## La2LuAlO6 (space group R-3)
HSE12s results
computed band gap: 6.5 eV

## AuIn3Sb2Te2 (space group P-4m2)
r2SCAN meta-GGA results
computed band gap: 0.0 eV

## post-perovskite calcium stannate, uniaxial strain ε = -1% along [100]
HSE06 hybrid DFT results
computed band gap: 4.4 eV
expt.: unstrained CaSnO3 (orthorhombic perovskite): band gap 4.4 eV

## LaLuO3 (lanthanum lutetium oxide) (space group P6_3/mmc), in the LaScO3 lattice
HISS+SOC results
computed band gap: 5.5 eV
expt.: LaLuO3 (Pnma): optical gap 5.6 eV (at an unstated temperature, on a single crystal)

## LaPdBi (space group F-43m)
HSE06 hybrid DFT results
computed band gap: 0.5 eV
expt.: band gap 0.05 eV (polycrystal, thermal activation of resistivity above room temperature)

## PbMgSSe (space group P-4m2), in the CdMgSSe lattice
HISS+SOC results
computed band gap: 0.4 eV

## PbF3 (space group Fm-3m)
r2SCAN meta-GGA results
computed band gap: 2.4 eV

## CsGeO6I (space group P312)
PBE0+SOC results
computed band gap: 5.4 eV

## In4GaBP6 (space group C222), on the lattice of In4GaBAs6
DFT (PBEsol) results
remark: doubtful: the gap is so narrow that the bands may be crossed or inverted
computed band gap: 0.1 eV

## CuGaSe2 (copper gallium diselenide) (space group P-4m2)
ωB97X results
computed band gap: 5.3 eV
expt.: CuGaSe2 (I-42d): band gap 1.69 eV (single crystal)

## ScNi4Cd (space group F-43m), in the ScNi4Zn lattice
HSE06 hybrid DFT results
computed band gap: 0.0 eV

## Cd4S3Te (space group P3m1)
r2SCAN meta-GGA results
computed band gap: 0.3 eV

## AlB2N3 (space group P3m1)
GW (G0W0 from r2SCAN) results
computed band gap: 4.8 eV

## zinc-blende CdS (space group F-43m), +1% biaxial strain in the (110) plane
r2SCAN meta-GGA results
computed band gap: 1.5 eV
expt.: unstrained CdS (cubic, F-43m): band gap 2.5 eV (298 K)

## InGaBP3 (space group P3m1), -0.5% biaxial strain in the (0001) plane
HSE06 hybrid DFT results
computed band gap: 0.9 eV

## SnPbSi2O8 (space group C2/m), in the SnGeSi2O8 lattice
B1WC results
computed band gap: 4.1 eV